At the HSE12s level, the tetragonal ZrInTe(100) surface [I4/mmm, tetragonal] (film 4.0 angstroms in thickness) (remark: doubtful: it includes the strain energy of another functional's geometry) shows a surface energy σ of 0.86 J m-2. According to DFT-PBEsol, orthorhombic Mg8AuAl2 [Immm, orthorhombic] has a Debye temperature (elastic) of 278.7 K. According to rVV10, a freestanding sheet of rhombohedral ZnS2C2O6F6 [R-3, rhombohedral] (2 monolayers) has an energy of cleavage of 0.17 J m-2. According to r2SCAN+SOC, CaTaN2 [R-3m] has an electronic density of states near the Fermi level (within about 0.2 eV) of 0.324 states/eV per atom and an average v_F of 5.855 10⁵ m/s. According to DFT-r2SCAN, hexagonal strontium nickelate [P6_3/mmc, hexagonal] has an a of 5.378 Å, a unit-cell edge length c of 4.735 Å, a mass per unit volume of 5.441 g/cm3, a mean distance to the closest neighbouring atom of 2.026 Å and a mean O–neighbor distance (2 nearest neighbors) of 1.859 Å. Measurements on SrNiO3 (P63/mmc) find a = 5.354, c = 4.856 Å (powder X-ray diffraction). At the DFT-r2SCAN level, a neutral vacant Ti site (Va_{Ti}) in orthorhombic TiWB2 [Amm2, orthorhombic] (28-atom supercell, elemental reference states) shows a formation energy of 5.24 eV. According to MACE-MPA-0 (machine-learned potential), substitutional Y on the Eu site (Y_{Eu}) in cubic EuPt4In [F-43m, cubic] (1 out of 4) has a substitution energy of -0.72 eV. According to DFT-HSE06, Ba2SrIn2As3P [Cm] has a mass per unit volume of 5.262 g/cm3, a mean distance to the closest neighbouring atom of 2.838 Å, an a of 16.64 Å, a b-axis length of 4.326 Å, a unit-cell edge length c of 7.854 Å and a cell angle beta (conventional cell) of 108.8 °. According to r2SCAN+SOC, a neutral vacant Sr site (Va_{Sr}) in orthorhombic BaSrGe2 [Pmc2_1, orthorhombic] (32-atom supercell, elemental reference states) (remark: doubtful: it includes the strain energy of another functional's geometry) has a formation energy of 1.93 eV. At the DFT-PBEsol level, a neutral vacant Te site (Va_{Te}) (site 5 of 5) in monoclinic Sn3Ge5Se3Te5 [Pm, monoclinic] (32-atom supercell, elemental reference states) shows a formation energy of 1.37 eV. At the TM level, the (010) surface of FeN2 [Pnnm] (4.6 Å film) shows an electronic density of states near the Fermi level (within about 0.2 eV) of 0.426 states/eV per atom, a spin polarisation in the vicinity of the Fermi level of -7.96 % and a largest on-site spin moment of 1.516 Bohr magnetons. At the DFT-HSE06 level, the (100) surface of UIr2Ge2 [P4/nmm] (6.2 Å film) (remark: not the ground state) shows a theoretical electronic band gap of 0.00 eV. At the OFR2 level, WO2 [Fm-3m] shows an electronic density of states near the Fermi level (within about 0.2 eV) of 1.497 states/eV per atom and an average v_F of 1.986 10⁵ m/s. According to PBEsol+DMFT, a neutral vacant P site (Va_{P}) (next to 3 Cu) in hexagonal Sr2CoCuP2 [P-6m2, hexagonal] (periodic cell with 24 atoms) has a maximum long-time d-shell magnetic moment in the paramagnetic phase of 0.610 Bohr magnetons and a largest equal-time local magnetic moment of any d shell of 1.461 Bohr magnetons. At the DFT-HSE06 level, a neutral vacant Si site (Va_{Si}) in monoclinic Cs2SiS3 [C2/m, monoclinic] (36-atom supercell, elemental reference states) shows a formation energy of 4.76 eV. At the DFT-HSE06 level, the (100) surface of CdHg2Te3 [I-4m2] (4.6 Å film) shows an ionization energy of 5.59 eV.